face-centered cubic Pd by optB86b-vdW => net spin moment 0.1 μB per atom
C54-TiSi2 by GGA-PBE => lattice parameter a 4.805 Å, lattice parameter b 8.271 Å, lattice constant c 8.562 Å; vs expt.: a = 4.8, b = 8.268, c = 8.552 Å (diffraction, on the paper's own axes)
Pb3Bi(PO4)3 (Cc), on the r2SCAN structure by G₀W₀@r2SCAN, plus r2SCAN's shift by spin-orbit coupling => calculated direct band gap 5.21 eV
Al2Gd (#227) by r²SCAN => shear modulus of a randomly oriented polycrystal 68.5 GPa, E_iso 161 GPa, orientation-averaged Poisson's ratio 0.172, stiffness matrix element C11 177 GPa, stiffness matrix element C12 33.8 GPa, stiffness matrix element C13 33.8 GPa; vs expt.: C11 169.3 GPa (4 K, measured elastic constants), C12 34.92 GPa (4 K, measured elastic constants)
ThSi2-type BaGe2 by MS2 => ΔEf -0.5 eV per atom
bixbyite-type Tl2O3 by HSE => calculated direct band gap 0.28 eV; vs expt.: band gap 1.4 eV
cubic SnBaO3 (#221) by RPBE => ΔEf -2.0 eV per atom
β-HfB2O5 by HSE => ΔEf -2.9 eV per atom